First-principles data

Q: What does r²SCAN+rVV10 give for BAs [P63/mmc] (+3% biaxial strain in the (0001) plane) (remark: without LO-TO splitting)?
A: The ω$_{max}$(Γ) is 741 1/cm.
As measured, unstrained BAs (zinc blende, F-43m) has a highest zone-centre phonon of 698 cm⁻¹ (single crystal, 294 K, Raman spectroscopy).

Q: What does r²SCAN+rVV10 give for GaB$_4$N$_5$ [R3m, no. 160]?
A: The hole eff. mass (directional harmonic avg.) is 0.880 m0.

Q: What does B3PW91 give for Zn$_4$S$_3$Te [Cm, no. 8] (at 8 GPa)?
A: The theoretical E$_g$ is 2.31 eV.

Q: What does GGA-PBE give for Pt$_3$Ge [C2/m, no. 12] (at 3 GPa) (remark: doubtful)?
A: The N(E) within ~0.2 eV of E$_F$ is 0.250 states/eV per atom.

Q: What does GGA-PBEsol give for Ge$_3$Si$_5$ [Pmm2, no. 25] (+4.5% biaxial strain in the (001) plane, other dimensions held) (remark: without LO-TO splitting)?
A: The ω$_{max}$(Γ) is 427 1/cm.

Task: estimate the PBE+U result for FeCsSe$_2$O$_8$ [P321, no. 150].
Answer: cell length a 5.475 Å and cell length c 8.836 Å

Task: estimate the SevenNet-l3i5 (machine-learned potential) result for hexagonal-diamond germanium [P6$_3$/mmc, no. 194] (+1.2% biaxial strain in the (0001) plane).
Answer: mean atomic volume 24.3 Å³/atom
Experiment gives unstrained Ge (Fd-3m) a volume of 22.64 Å³/atom (298 K, diffraction).

Task: estimate the GGA-PBE result for In$_2$Ni$_8$Se [P4/mmm, no. 123].
Answer: N(E) within ~0.4 eV of E$_F$ 0.833 states/eV per atom

Task: estimate the GGA-PBE result for YCo2Si2 [I4/mmm] (on the lattice of YCo2Ge2).
Answer: N(E) within ~0.2 eV of E$_F$ 0.641 states/eV per atom

Q: What does GGA-PBEsol give for Si$_4$C$_3$Ge [P6$_3$mc, no. 186] (-4.5% uniaxial strain along [0001])?
A: The cell length a is 6.605 Å, the cell length c is 5.147 Å, the ρ$_{calc}$ is 3.775 g/cm³, the average nearest-neighbor distance is 1.938 Å, the minimum first-shell distance around Si is 1.876 Å and the maximum first-shell bond length around silicon is 2.009 Å.

Task: estimate the GGA-PBE result for Ti$_2$ZrBa$_3$O$_9$ [Amm2, no. 38].
Answer: maximum first-shell bond length around zirconium 2.225 Å

Task: estimate the GGA-PBEsol result for Ir$_3$TiO$_8$ [C2/m, no. 12] (+1.2% uniaxial strain along [010]).
Answer: cell length a 8.998 Å, unit-cell edge length b 6.263 Å, cell length c 4.510 Å, ρ$_{calc}$ 9.833 g/cm³, average nearest-neighbor distance 1.958 Å and minimum first-shell distance around O 1.954 Å

Q: What does GGA-PBEsol give for Ru$_3$Mo$_2$ [P-3m1, no. 164] (at 5 GPa)?
A: The N(E) within ~0.2 eV of E$_F$ is 0.964 states/eV per atom.

Task: estimate the GGA-PBE result for GaAl3N4 [Cm].
Answer: ρ$_{calc}$ 3.931 g/cm³, average nearest-neighbor distance 1.909 Å, cell length a 11.53 Å, unit-cell edge length b 3.150 Å, cell length c 5.453 Å and conventional-cell β 118.2 °

Task: estimate the GGA-PBE result for W$_4$VSi$_{10}$ [I4/mmm, no. 139] (+2% biaxial strain in the (100) plane).
Answer: N(E) within ~0.4 eV of E$_F$ 0.225 states/eV per atom, total energy per atom referenced to zero strain 13.92 meV atom⁻¹ and average in-plane stress (tensile positive) 8.098 GPa

Task: estimate the SevenNet-l3i5 (machine-learned potential) result for hexagonal potassium antimonide (+2% biaxial strain in the (0001) plane).
Answer: mean atomic volume 45.7 Å³/atom
Experimentally, unstrained K3Sb (P63/mmc) has a volume of 42.02 Å³/atom (diffraction).

Q: What does GGA-PBE give for eta-Ni$_2$Mo$_4$C?
A: The highest spin magnetic moment among all atomic sites is 0.000 μB.

Q: What does GGA-PBE give for Hf$_3$Zr$_2$N$_5$ [R-3m, no. 166]?
A: The ρ$_{calc}$ is 11.04 g/cm³, the average nearest-neighbor distance is 2.266 Å, the cell length a is 3.224 Å, the cell length c is 39.49 Å and the average distance from the Hf site to its 6 nearest neighbors is 2.266 Å.

Q: What does GGA-PBE give for Sr2RuSnO6 [I4/m]?
A: The cell length a is 5.676 Å, the cell length c is 8.195 Å, the ρ$_{calc}$ is 6.177 g/cm³, the average nearest-neighbor distance is 2.132 Å, the minimum first-shell distance around Ru is 1.985 Å and the maximum first-shell bond length around ruthenium is 2.038 Å.

Task: estimate the PET-OMat-S (machine-learned potential) result for a 2D slab of CaH$_2$O$_2$ (+3% biaxial strain in its plane) (remark: without LO-TO splitting).
Answer: ω$_{max}$(Γ) 3794 1/cm

Q: What does GGA-PBE give for HgPSe$_2$ [R-3m, no. 166]?
A: The cell length a is 3.868 Å, the cell length c is 20.70 Å, the ρ$_{calc}$ is 7.234 g/cm³, the average nearest-neighbor distance is 2.744 Å, the minimum first-shell distance around P is 2.656 Å and the maximum first-shell bond length around phosphorus is 2.656 Å.

Task: estimate the GGA-PBEsol result for Sr2SnO4 [I4/mmm] (on the lattice of Sr2TiO4) (remark: without LO-TO splitting).
Answer: ω$_{max}$(Γ) 902 1/cm

Task: estimate the r²SCAN result for Ti4RuNi3Si4 [Pm].
Answer: mean atomic volume 13.3 Å³/atom

Task: estimate the GGA-PBE result for Zn$_6$MgO$_7$ [Cm, no. 8].
Answer: minimum first-shell distance around O 1.981 Å and maximum first-shell bond length around oxygen 2.009 Å